Computed values

Sn2CdTeS2 (Cmcm)
functional: HISS
V/N: 26.7 Å^3/atom

HfNbCoSi2 (C2/m)
functional: GGA-PBEsol
V/N: 14.5 Å^3/atom

Rb2RhF6 (P-3m1)
functional: r²SCAN
V/N: 16.1 Å^3/atom

TaPd3 (P6_3/mmc)
functional: GGA-PBEsol
V/N: 15.0 Å^3/atom
lab value: TaPd3 (I4/mmm): volume 15.01 Å³/atom (diffraction)